Simulation summary

## (110) B2 CoFe surface
RPBE results
WF: 4.66 eV

## triclinic HoIr₇O₄₈Sr₂₄ (P1̄)
r2SCAN results
remark: 4f moments left out; the magnetic order is undecided
net magnetic moment μ: 0.00 μ_B/atom

## Hf3Ga3C5 (P63/mmc)
r2SCAN results
calculated density: 9.91 g/cm³
decomposition energy (negative if stable): 217 meV per atom
cohesive energy E_c: 6.35 eV atom⁻¹
density of states at the Fermi energy: 0.08 per eV per atom

## AgMg2GaS4 (I-42m)
derived from HSE06, and from the study of self-trapping (r2SCAN, with the carrier's self-interaction removed), with any spin-orbit correction results
calculated separation of the self-trapped hole level from the CBM (any SOC correction included in the gap): 2.75 eV

## (310) A15 Mo₃Sn surface (Pm3̄n)
r2SCAN results
WF: 4.29 eV

## I3Br (P-1), (100) surface
r2SCAN+rVV10 results
surface energy σ: 0.13 J m-2

## monoclinic Na₂Se₃Th (C2/m)
r2SCAN+rVV10 results
B_0: 36 GPa

## 1T-ZrS2 (P-3m1), (0001) surface, slab: large
the study of adsorption in HSE06 (starting from r2SCAN+rVV10's structures) results
remark: at this coverage
DFT-HSE06 adsorption energy of atomic hydrogen: 0.97 eV

## (001) monoclinic InTe₄Zr₂ surface (P2/m)
the study of adsorption in HSE06 (starting from r2SCAN's structures) results
adsorption energy E_ads of CO calculated with the HSE06 hybrid functional: -0.006 eV

## rhombohedral Bi₁₅O₄₈RuSc₁₆ (R3)
r2SCAN results
E_f: -2.50 eV atom⁻¹

## (011̄5) rhombohedral F₆Se surface (R3̄)
r2SCAN+rVV10 results
surface energy σ: 0.11 J m-2

## triclinic Ca₁₃Nb₃O₃₆Si₈ (P1)
HSE06 results
calculated band gap: 2.05 eV

## C49 Si₂Ti
r2SCAN-L results
E_f: -0.46 eV atom⁻¹
measured: Si2Ti (Fddd): formation enthalpy -170 kJ/mol, or -0.59 eV per atom (give or take 0.029, by high-temperature calorimetry)

## tetragonal AlGeLiSe₄ (I4̄), neutral selenium-site vacancy
r2SCAN results
vacancy-induced change in total magnetic moment: 0.00 μ_B

## ramsdellite O₂Ti (Pnma)
HSE06 results
calculated E_g^dir: 4.32 eV
measured: O2Ti (anatase, I41/amd): smallest direct gap 3.98 eV (experiment quoted from earlier work)

## Hf4TaN4 (I4/m), dilute Co solute
r2SCAN results
solution energy of Co: 1.85 eV
Co dissolution enthalpy under solute-saturated conditions: 2.39 eV
ΔV_rel(Co): -2.5 Å³

## (021) orthorhombic Ag₃Ba₃Cd₂ surface (Cmcm)
r2SCAN results
WF: 2.50 eV

## orthorhombic O₃SiZn (Cmme)
HSE06 results
E_f: -2.37 eV atom⁻¹
measured: O3SiZn (phase not stated): formation enthalpy -306.95 kcal/mol (298 K)

## rhombohedral NSr₂ (R3̄m)
rev-vdW-DF2 results
E_exf per unit area: 55.8 meV/Å²

## tetragonal Cu₃NbTe₄ (I4̄2m)
HSE06 results
calculated E_g^dir: 0.80 eV
calculated E_g (with SOC): 0.34 eV

## monoclinic Ge₂Ni₃Zr (C2/m), nonmagnetic calculation
r2SCAN+rVV10 results
calculated density: 8.33 g/cm³
cohesive energy E_c: 5.37 eV atom⁻¹
density of states at the Fermi energy: 0.563 per eV per atom

## tetragonal Dy₂Ge₂In (P4/mbm)
r2SCAN results
remark: 4f moments left out
net magnetic moment μ: 0.00 μ_B/atom

## tetragonal O₆Ti₂V (P4₂/mnm)
r2SCAN+U+rVV10 results
net magnetic moment μ: 0.00 μ_B/atom

## orthorhombic Al₄Co (Cmmm)
MS2 results
V/N: 15.0 Å³ per atom

## monoclinic Mg₁₁PdSr (C2/m)
r2SCAN results
shear modulus: 19 GPa
E-modulus: 49 GPa

## orthorhombic ordered In₀.₅Ga₀.₅N (Pmc2₁)
the RPA on formation and cohesion (on r2SCAN's orbitals) results
cohesive energy in the random-phase approximation: 3.99 eV atom⁻¹

## tetragonal AlLiO₄Ti (P4₃22)
r2SCAN results
B_0: 154 GPa

## CrZr2O6 (P-1)
r2SCAN+U results
calculated density: 5.65 g/cm³
decomposition energy (negative if stable): 140 meV per atom

## TiNb7Ga24 (P4/mmm)
r2SCAN results
B_0: 134 GPa

## tetragonal chalcocite (Cu₂S)
r2SCAN+rVV10 results
B_0: 108 GPa

## orthorhombic In₂O₄Sr (Pnma), manganese substituting for indium
r2SCAN, against HSE06's band edges results
donor ionization energy ΔE_D from the conduction band edge: 1.12 eV
acceptor energy level E_A measured from the top of the valence band: 3.10 eV
ionisation energy of the defect's deepest level with respect to the closer band edge: 1.12 eV

## monoclinic In₃₁PtSe₃₂Te₁₆ (Cm)
r2SCAN+rVV10 results
shear modulus: 11 GPa
E-modulus: 28 GPa